First-principles data

compound  space group  method  shear modulus μ [GPa]  Young's modulus of elasticity [GPa]  lab value
SrScZn3  R-3m  r2SCAN+rVV10  23  59  -
orthorhombic BiIn2O3F3  P2_12_12, #18  r2SCAN+rVV10  33  91  -
tetragonal Ba4AgHgGeSb  P4/mmm, #123  r²SCAN  19  47  -
triclinic Nb31VGe15B  P1, #1  r²SCAN  102  259  -
SrGa2P2  R-3m  r2SCAN+rVV10  50  121  -
orthorhombic Y2RhCuAs2  Pmmn, #59  r²SCAN  45  118  -
monoclinic Zn2BeS3  Cc, #9  r2SCAN+rVV10  44  114  -
monoclinic AlZr2Ti2TaN6  C2/m, #12  r²SCAN  156  394  -
Cs2NaBiCl6  Fm-3m  r2SCAN+rVV10  13  33  -
AlB2-type MgB2  P6/mmm, #191  r2SCAN+rVV10  129  303  shear modulus 115.3 GPa (ceramic, resonant ultrasound spectroscopy), Young's modulus 385 GPa (single crystal, 60 mN load, inclusion grains in sintered sample, nanoindentation)
tetragonal Ni3Al2Si3  P4/nmm, #129  r²SCAN  86  219  -
orthorhombic MgRhSi  Pnma, #62  r²SCAN  58  151  -
chalcopyrite AgInSe2  -  r2SCAN+rVV10  12  34  -
monoclinic BaV10O17  C2/c, #15  r2SCAN+U  90  230  -
hexagonal LaAuSb  P6_3/mmc, #194  r²SCAN  36  93  -
hexagonal ordered Ta0.5Nb0.5S2  P-6m2, #187  r2SCAN+rVV10  32  81  -
triclinic V2O5·3H2O  P1, #1  r2SCAN+rVV10  20  52  -
HfTa2SiB4  P-6m2  GGA-PBEsol  159  397  -
rhombohedral Ti7WRu6  R-3, #148  r²SCAN  108  278  -
La2GaSe  Cmcm  r²SCAN  33  83  -
rhombohedral KCa4P2I3  R-3m, #166  r²SCAN  20  49  -
rhombohedral La2Pd6B  R-3m, #166  r²SCAN  29  82  -
tetragonal MgC2  P4_2/mnm, #136  r²SCAN  29  78  -
monoclinic Zn19Hf20N40  Cm, #8  r²SCAN  85  222  -
rhombohedral UTaC2  R-3m, #166  r²SCAN  153  375  -
tetragonal Sc2Ni2Sn  P4/mbm, #127  r²SCAN  44  117  -
AsPSe3  P21/c  r2SCAN+D4  9  22  -
FeNiGa6  Pmn21  r2SCAN+rVV10  63  157  -
rhombohedral KZr5O2N4  R-3m, #166  r²SCAN  114  283  -
orthorhombic In2TeO5  Pnma, #62  r²SCAN  57  151  -
monoclinic Cs2Ca2BiSb  P2_1/m, #11  r2SCAN+rVV10  14  36  -
orthorhombic SrPdO3  Pnma, #62  r2SCAN+rVV10  46  118  -